First-principles data

With r²SCAN+rVV10, we obtain for Au-197 Mossbauer data on AuScSe2 in R-3m a quadrupole splitting (Au) of -4.31 mm/s, a field gradient Vzz (Au) of -40.6 ×10²¹ V/m² and a field gradient's asymmetry (Au) of 0.00. With r²SCAN shifted to the HSE06 gap, we obtain for Ce3Li3PaS8 in R-3m a refractive index at long wavelengths of 2.34, an electronic permittivity of 5.50, a refractive index at 589 nm of 2.19, a birefringence at long wavelengths of 0.208, a birefringence at 589 nm of 0.040 and an onset of direct absorption at 1 per μm of 1.51 eV. Calculations on GaInO5Zn2 in P63/mmc with r²SCAN + spin-orbit coupling yield a undoped Seebeck coefficient with scattering by density of states (900 K) of -961 μV/K. With r²SCAN + spin-orbit coupling, we obtain for CrZn3 in Cmcm an orbital moments (spins along c, Cr) of -0.019 μB and an orbital moments (spins along b, Cr) of -0.018 μB. Calculations on Pm-3m NiAl (110) on a R-3m LaSb5O12 (10-14) substrate with r²SCAN+rVV10 (remark: this method failed a lab check: work of separation) yield a work of separation of 2.03 J/m². Calculations on Cr2MoSi6 in C222 with HSE06 + spin-orbit coupling yield a undoped Seebeck coefficient with scattering by density of states (600 K) of 262 μV/K and a undoped Seebeck coefficient with scattering by density of states (900 K) of 278 μV/K. Calculations on AuCu in Pmma with r2SCAN meta-GGA yield a field gradient Vzz (Au) of -6.79 ×10²¹ V/m² and a field gradient's asymmetry (Au) of 0.09. With r²SCAN with HSE06 band edges, we obtain for an As atom occupying a Ge lattice site (As_Ge) in strontium orthogermanate in P21/c (defect formation energy minimized over growth conditions) a formation energy with Fermi level in mid gap of -0.46 eV. With r2SCAN meta-GGA, we obtain for Au-197 Mossbauer data on Au2Cu9Pd in P4/mmm a quadrupole splitting (Au) of -0.11 mm/s. With HSE06 hybrid DFT, we obtain for CeI6Na3 in C2 a sizes of the largest moments within atomic spheres (Ce) of 1.01 μB. With r2SCAN meta-GGA, we obtain for Fe2NiPdN in P4/mmm (remark: elastically unstable) an elastic constant (C66) of -26.3 GPa. Calculations on Fe8HfY3 in R3m with r²SCAN + spin-orbit coupling yield an orbital moments (spins along c, Hf) of -0.063 μB and an orbital moments (spins along a, Hf) of -0.065 μB. Calculations on As2OS2 in P1 with r²SCAN+rVV10 shifted to the HSE06 gap yield a direct absorption at 589 nm of 4.4 per μm and an efficiency of an ideal solar cell 0.5 μm thick by direct absorption of 19.9 %. Calculations on mobile holes (h⁺) in Br8Hg2PdRb2 in C2/m with HSE06 + spin-orbit coupling yield a Seebeck coefficient at 900 K (doping 1e+18 per cm³) of 766 μV/K, a Seebeck coefficient at 900 K (doping 1e+19 per cm³) of 567 μV/K, a Seebeck coefficient at 900 K (doping 1e+20 per cm³) of 369 μV/K and a Seebeck coefficient at 900 K (doping 1e+21 per cm³) of 173 μV/K. Calculations on H4MgSr in Cmc21 with r2SCAN meta-GGA yield an electron polaron mass of 1.6 m_e. With r²SCAN + spin-orbit coupling, we obtain for MnFe2Pd9 in P4/mmm a magnetic anisotropy constant of -0.0091 MJ/m³ and a magnetic anisotropy energy of -0.0033 meV per magnetic atom. With r²SCAN + spin-orbit coupling, we obtain for HgIr2O6 in C2/m a magnetic anisotropy constant of 5.72 MJ/m³ and a magnetic anisotropy energy of 2.0 meV per magnetic atom. With HSE06 + spin-orbit coupling, we obtain for n-type conduction in tungsten(IV) selenide in P-6m2 a highest power factor over relaxation time (300 K) of 17 ×10¹⁰ W/(m K² s), a highest power factor over relaxation time (600 K) of 52 ×10¹⁰ W/(m K² s) and a highest power factor over relaxation time (900 K) of 85 ×10¹⁰ W/(m K² s). With revTPSS, we obtain for paraelectric antimony sulphoiodide a calculated band gap of 1.69 eV. As measured, SbSI (Pnma) has a band gap of 1.89 eV (paraelectric orthorhombic Pnma, single crystal, 300 K, optical absorption spectroscopy). With r²SCAN+rVV10, we obtain for Cd2MgTe3 in Cc a rms displacement at 298 K (Mg, a) of 0.144 Å, a rms displacement at 298 K (Mg, b) of 0.144 Å, a rms displacement at 298 K (Mg, c) of 0.145 Å, a rms displacement at 298 K (Cd, a) of 0.155 Å, a rms displacement at 298 K (Cd, b) of 0.154 Å and a rms displacement at 298 K (Cd, c) of 0.155 Å. With r²SCAN+rVV10 with HSE06 band edges, we obtain for a SnSe2/Bi2Te2S heterobilayer an electron barrier from the lower sheet into the upper of 0.032 eV. Calculations on AsSe3Te in P21/m with r²SCAN + spin-orbit coupling (remark: The undoped crystal's own electrons and holes change the coefficient by 10 μV/K or more up to 10²¹ per cm³ at 300 K, up to 10²¹ at 600 K and up to 10²¹ at 900 K, and the second set's often at heavier doping and lower temperature too. Those values hang on the overlap, and on giving electrons and holes the same relaxation time. r2SCAN can close a real gap. HSE06 gives these bands no gap) yield a undoped Seebeck coefficient (third, 300 K) of -2 μV/K, a undoped Seebeck coefficient (third, 600 K) of -4 μV/K and a undoped Seebeck coefficient (third, 900 K) of 4 μV/K. With r2SCAN meta-GGA, we obtain for grossular (Al2Ca3O12Si3) (600 K) a cubic forces at classical thermal displacements percent of harmonic of 18, a four phonon percent of heat carrying phonons scattering of 5 and a tunnelling percent of conductivity of 29. Calculations on Cu2HgI4 in P-42m with r²SCAN+rVV10 yield a quadrupole coupling size (Hg) of 18.2 MHz and a highest NQR line (Hg) of 9.12 MHz. Calculations on the 193Ir Mössbauer spectrum of BaLaIr in R-3m with r²SCAN+rVV10 yield a quadrupole splitting (Ir) of -0.75 mm/s, a field gradient Vzz (Ir) of -4.88 ×10²¹ V/m² and a field gradient's asymmetry (Ir) of 0.00. Calculations on a F atom occupying an O lattice site (F_O) in silver metagermanate in P212121 (lattice site 4a (0.15 0.92 0.96), host decomposition products as atomic reservoirs) with r²SCAN with HSE06 band edges yield a formation energy with Fermi level at valence band top (charge +1) of 0.11 eV. Calculations on Ge2IrMg4Rh in P-6m2 with r2SCAN meta-GGA yield a field gradient Vzz (Ir) of -4.33 ×10²¹ V/m², a field gradient's asymmetry (Ir) of 0.00, a quadrupole coupling size (Ir) of 85.4 MHz and a highest NQR line (Ir) of 42.7 MHz. Calculations on Bi3In5S12 in C2/m with HSE06 + spin-orbit coupling yield a undoped Seebeck coefficient (second, 900 K) of -11 μV/K. Calculations on Br2IU in Cmcm with r²SCAN+rVV10 shifted to the HSE06 gap yield a direct absorption at 589 nm of 6.0 per μm. Calculations on CoRhScTi in P4mm with r²SCAN + spin-orbit coupling yield an orbital moments (spins along a, Sc) of -0.005 μB and an orbital moments (spins along a, Ti) of -0.011 μB. With r2SCAN meta-GGA, we obtain for SrMgAu2Ga in I-4m2 a field gradient Vzz (Au) of 18.7 ×10²¹ V/m², a field gradient's asymmetry (Au) of 0.61, a quadrupole coupling size (Au) of 248 MHz and a highest NQR line (Au) of 131 MHz. With r2SCAN meta-GGA, we obtain for AuHfPt in I4mm a field gradient Vzz (Hf) of -0.67 ×10²¹ V/m², a quadrupole coupling size (Hf) of 54.6 MHz, a highest NQR line (Hf) of 11.7 MHz, a field gradient Vzz (Pt) of -17.6 ×10²¹ V/m² and a field gradient's asymmetry (Pt) of 0.00.